DFT results

formula, space group, case, functional, remark, result, lab value
HfZr3O8, C2/m, -, GGA-PBEsol, -, theoretical band gap E_g 3.7 eV, -
Sc2CS, R3m, -, DFT-LDA, doubtful, cell volume per atom 19 Å3/atom, -
F6NbZr, Fm-3m, -0.5% biaxial strain parallel to (111), SevenNet-l3i5 (machine-learned potential), -, total energy per atom referenced to zero strain 0.066 meV per atom; mean biaxial stress (tension positive) -0.109 GPa, -
NaReO4 (sodium perrhenate), I4_1/a, -, WC, -, cell volume per atom 14 Å3/atom, -
cubic perovskite lanthanum scandate, -, -, SevenNet-0 (machine-learned potential), -, total energy with respect to the I4/mcm structure 142.0 meV per atom, -
InSe (indium monoselenide), P6_3mc, -, GGA-PBE, doubtful, avg. Fermi velocity v_F 4.052 10⁵ m/s, -
NbSnS4, -, sheet, GGA-PBE, -, minimum optical phonon frequency ω_min at the Γ point (imaginary modes negative) -73.00 cm^-1, -
hexagonal FeTe, P63/mmc, -, rev-vdW-DF2, -, cell volume per atom 18 Å3/atom, volume = 17.67 Å³/atom (diffraction)
Ni3PdSi4, Pm, +1.5% biaxial strain parallel to (001), PET-OMat-S (machine-learned potential), -, cell volume per atom 13 Å3/atom, -
SSeZr, -, sheet, r²SCAN, -, hole eff. mass (directional harmonic avg.) 0.234 m₀, -
AlGaInN3, Cm, -, GGA-PBEsol, -, cell volume per atom 12 Å3/atom, -
B3Er2Ni17, R-3m, -, GGA-PBE, -, a 8.563 Å; c lattice constant 12.22 Å, -
CdSe2Sn2Te, C2/c, "ordered, space group C2, 56% unlike pairs", rev-vdW-DF2, -, K_0 41 GPa, -
PbSiAs2, R3m, at 3 GPa, DFT-LDA, doubtful: the cell's symmetry or starting geometry may have kept it from a lower structure, cell volume per atom 25 Å3/atom, -
MoFeIr2B2, Pmn21, -2% biaxial strain in the (010) plane, GGA-PBEsol, -, magnetic moment 0.3 Bohr magnetons per atom, -
AlAs2In3N2, Cmm2, -, r²SCAN, -, DOS within ~0.2 eV of E_F 0.120 states/eV per atom, -
hcp ruthenium metal, -, -3.6% biaxial strain parallel to (11-20), WC, without LO-TO splitting, highest optical phonon frequency at Γ 329 cm^-1, -
BaCa2F6, P-3m1, +0.8% biaxial strain in the (0001) plane, HSE06@PBE, -, theoretical minimum vertical band gap 8.976 eV, -
LaNaO6Zr2, Fm-3m, -, PW91, -, theoretical band gap E_g 2.5 eV, -
Mg3ZnS2Se2, I4/mmm, "+2.25% uniaxial strain along [100], other dimensions held", HSE06@PBE, -, theoretical minimum vertical band gap 1.923 eV, -
ordered Ta0.5Nb0.5N, Ama2, -0.8% biaxial strain parallel to (100), GGA-PBE, -, theoretical band gap E_g 0.0 eV, -
Ge2Pb2SSe7, Cm, in the unit cell of Sn2Ge2SSe7, rev-vdW-DF2, -, average nearest-neighbor distance ⟨d_NN⟩ 2.609 Å; average Pb-site bond length (6 nearest neighbors) 2.811 Å, -
ordered Sn0.4375Ge0.1875Si0.375, Pm, +1.5% biaxial strain parallel to (010), r²SCAN, -, a 7.445 Å; length of lattice vector b 4.141 Å; c lattice constant 14.15 Å; mass per unit volume 4.633 g/cm3; average nearest-neighbor distance ⟨d_NN⟩ 2.546 Å; shortest Ge–neighbor distance in the first coordination shell 2.501 Å, -
MnCr2O4 (manganese chromite), I4_1md, +1.5% biaxial strain parallel to (100), GGA-PBEsol, -, maximum site-projected spin moment 4.218 Bohr magnetons; total energy per atom referenced to zero strain 3.468 meV per atom; mean biaxial stress (tension positive) 3.841 GPa, -
HfNZr, Cmmm, +2% strain applied along the [010] axis, WC, -, theoretical band gap E_g 0.0 eV, -
Nb3O8Zr, I-42m, -1.5% biaxial strain parallel to (110), MACE-MPA-0 (machine-learned potential), -, cell volume per atom 11 Å3/atom, -
tr3-calcium disilicide, -, -, r²SCAN, without LO-TO splitting, highest optical phonon frequency at Γ 425 cm^-1, "CaSi2 (layered Zintl phase, R-3m): highest zone-centre phonon = 415 cm⁻¹ (powder, Raman spectroscopy)"
As2Cl2GeSi, C2, -, PBE+D3, doubtful, hole eff. mass (directional harmonic avg.) 0.810 m₀, -
CaRu2SnO6, R32, -, GGA-PBE, -, magnetic moment 0.2 Bohr magnetons per atom, -
Sn3Ge, P3m1, -, GGA-PBE, -, cell volume per atom 33 Å3/atom, -
Mg2N4SiSn, I-4, "ε_biax = +4.5% in the (001) plane, all other strains zero", GGA-PBEsol, -, theoretical minimum vertical band gap 1.954 eV, -
BaCuO4Sn, I4mm, -, WC, doubtful, DOS within ~0.2 eV of E_F 0.146 states/eV per atom, -